First-principles data

- BaZn2O3 (Cmc2_1): r²SCAN calculated least direct gap 2.40 eV
- DyScS3 (Pnma): HSE06 (remark: 4f levels left out) calculated least direct gap 2.95 eV
- magnesium sulfate (R-3c): HSE06 calculated least direct gap 7.56 eV
- K2PtAs2 (Cmcm): HSE06 calculated least direct gap 0.97 eV
- PbCdI3 (P-31m): HSE06 calculated least direct gap 1.38 eV
- ZrNCl (R-3m): HSE06 calculated least direct gap 3.18 eV; vs measured: smallest direct gap = 3.4 eV (at an unstated temperature, by optical absorption)
- Na3AlS3 (P2_1/c): HSE06 calculated least direct gap 4.27 eV
- Cs2ThI6 (P-3m1): HSE06 calculated least direct gap 3.86 eV